Calculated properties

[r²SCAN] MgPd5Si2 (Immm): imaginary dielectric function ε2 (interband only) at 0.5 eV = 50, imaginary dielectric function ε2 (interband only) at 0.75 eV = 41, imaginary dielectric function ε2 (interband only) at 1 eV = 35, imaginary dielectric function ε2 (interband only) at 1.25 eV = 36, imaginary dielectric function ε2 (interband only) at 1.5 eV = 29, imaginary dielectric function ε2 (interband only) at 2 eV = 17
[r²SCAN+rVV10] C5H5AgO4 (P21, #4): elastic shear modulus = 5.4 GPa, E-modulus = 14.8 GPa, lateral contraction ratio ν = 0.36, density = 2.68 g/cm³, hydrostatic bulk modulus = 17.1 GPa, universal anisotropy = 5.4
[r²SCAN] Ag7Te (Fm-3m): Ag 4d contribution to N(EF) in states per eV per Ag atom = 0.033, Te 5s contribution to N(EF) in states per eV per Te atom = 0.047, Te 5p contribution to N(EF) in states per eV per Te atom = 0.43
[r²SCAN] ordered Ba0.125Sr0.875 (Fm-3m, #225): density of states at the Fermi energy = 0.87 per eV per atom
[r²SCAN] stannite SnMnCu2S4: band-gap shift per unit pressure = 27.3 meV/GPa, computed derivative of the band gap with respect to ln V = -1.98 eV, computed derivative of the smallest direct gap with respect to ln V = -1.98 eV, log-log slope of magnetic moment versus volume = 0.09, hydrostatic bulk modulus = 72.5 GPa
[r²SCAN+U] Y2Be2FeSi2O10 (P21/c): dNN(Be–O) = 1.59 Å, dNN(Si–O) = 1.61 Å, dNN(Fe–O) = 2.02 Å, dNN(Y–O) = 2.31 Å
[r²SCAN+rVV10] InCdICl2 (P21/m, #11): density of states effective mass for electrons = 1.6 m_e, NC (300 K) = 4.9e+19 cm^-3, energy of the next conduction band above the lowest one = 0.35 eV, hole mass = 1.3 m_e, density of states effective mass of holes = 2.1 m_e, valence band effective density of states Nv at 300 K = 7.4e+19 cm^-3
[r²SCAN+rVV10] C8H10N2O7S (P-1, #2): atomic volume = 9.6 Å^3/atom
[r²SCAN] GaAu2Mg3Y3 (P-62m, #189): mean Bader charge on yttrium atoms = 1.63 e, mean Bader charge on magnesium atoms = 1.36 e, mean Bader charge on gold atoms = -2.91 e, mean Bader charge on gallium atoms = -3.16 e
[r²SCAN] Sn4Pt2Ca (Pnma, #62): atomic volume = 22.3 Å^3/atom
[r²SCAN] NiPd2Zn5 (I4/mmm): mean Bader charge on nickel atoms = -0.28 e, mean Bader charge on palladium atoms = -0.52 e, mean Bader charge on zinc atoms = 0.27 e
[r²SCAN] AlNiSi (F-43m, #216): E_form = -0.53 eV per atom
[r²SCAN+rVV10] LiAt (P63mc, #186): mh* (ab plane) = 2.0 m_e, m*h,∥c = 1.5 m_e
[r²SCAN] Al2Au7Ag (I4/mmm, #139): stiffness coefficient c11 = 150 GPa, stiffness coefficient c12 = 104 GPa, stiffness coefficient c13 = 118 GPa, stiffness coefficient c33 = 146 GPa, stiffness coefficient c44 = 35.8 GPa, stiffness coefficient c66 = 10.4 GPa
[r²SCAN] La3Cu2Ag (P-3m1): λ_dip (reflectance) = 570 nm, minimum reflectance of the dip = 49 %
[r²SCAN] Co6ZrGe6 (P6/mmm, #191): imaginary dielectric function ε2 (interband only) at 3 eV = 15, imaginary dielectric function ε2 (interband only) at 5 eV = 14
[r²SCAN+rVV10] C4H6N4 (C2/c): per-atom electron population of the occupied C(2p) states = 2.4, VBM-referenced center of mass of the occupied C 2p partial DOS = -5.74 eV, per-atom electron population of the occupied H(1s) states = 0.5, VBM-referenced center of mass of the occupied H 1s partial DOS = -7.21 eV, per-atom electron population of the occupied N(2p) states = 3.7, VBM-referenced center of mass of the occupied N 2p partial DOS = -5.07 eV
[r²SCAN+rVV10] (NH4)2PtCl6 (Fm-3m): bulk modulus divided by modulus of rigidity = 1.90, longitudinal acoustic velocity = 3.51 km s⁻¹, transverse speed of sound = 1.95 km s⁻¹, average elastic wave velocity vm = 2.17 km s⁻¹, θD = 272 K, minimum phonon thermal conductivity = 0.73 W/mK
[r²SCAN] TiNiP (Pnma): Ti 3d contribution to N(EF) in states per eV per Ti atom = 1.12, Ni 3d contribution to N(EF) in states per eV per Ni atom = 0.53, P 3p contribution to N(EF) in states per eV per P atom = 0.11
[r²SCAN+rVV10] ZrNp2Cs3Se6 (C2/m, #12): magnitude of the Np spin magnetic moment with spin-orbit coupling = 3.61 Bohr magnetons, magnitude of the Zr spin magnetic moment with spin-orbit coupling = 0.41 Bohr magnetons
[r²SCAN+U+rVV10] FeOCl (Pmmn, #59): electron m* (∥ a) = 0.97 m_e
[r²SCAN+rVV10] Nb5RhTe12 (C2/m, #12): Rh 4d contribution to N(EF) in states per eV per Rh atom = 0.17, Nb 4d contribution to N(EF) in states per eV per Nb atom = 0.90, Te 5s contribution to N(EF) in states per eV per Te atom = 0.008, Te 5p contribution to N(EF) in states per eV per Te atom = 0.24
[r²SCAN] Mg7Ba2H18 (P-1, #2): average Bader volume of Ba = 25.8 Å³, average Bader volume of Mg = 5.8 Å³, average Bader volume of H = 12.0 Å³
[r²SCAN] CuPt14Ti (P4/mmm, #123): atomic volume = 15.0 Å^3/atom
[r²SCAN] Pd3LaGe (Cmcm, #63): CIELAB lightness = 74, a* value = 5, CIELAB b* = -2, CIELAB chroma C* = 5
[r²SCAN] ordered GeTe0.5S0.5 (P21/m, #11): electric field gradient (EFG) Vzz at tellurium nuclei = 1.03 ×10²¹ V/m², quadrupole asymmetry parameter for tellurium = 0.15, electric field gradient (EFG) Vzz at sulfur nuclei = -3.45 ×10²¹ V/m², quadrupole asymmetry parameter for sulfur = 0.86, modulus of the sulfur nuclear quadrupole coupling e²Qq/h = 5.79 MHz, highest NQR transition frequency for S = 3.23 MHz
[r²SCAN] Si clathrate IV: atomic volume = 23.2 Å^3/atom; vs experiment: Si (Fd-3m): volume 20.02 Å³/atom (diffraction)
[r²SCAN+rVV10] C10H14 (P21/c, #14): atomic volume = 8.6 Å^3/atom; vs experiment: volume 9.38 Å³/atom (220 K, diffraction)
[r²SCAN+rVV10] C22H14O (P-1, #2): hole mass 4° off [101] = 3.5 m_e, hole effective mass at 10° from the normal to the ac plane = 29 m_e
[r²SCAN] Au4PtBa8 (R-3m, #166): bulk modulus B0 = 18 GPa
[r²SCAN+rVV10] Ba2InSbSe5 (Cmc21): hole effective mass along the a axis = 0.43 m_e, m*h,∥c = 0.59 m_e, mh* (∥ b) = 2.5 m_e
[r²SCAN] Cr4MnZnS8 (F-43m, #216): average manganese spin moment with its induced spin polarisation included = 5 Bohr magnetons, average chromium spin moment with its induced spin polarisation included = 3 Bohr magnetons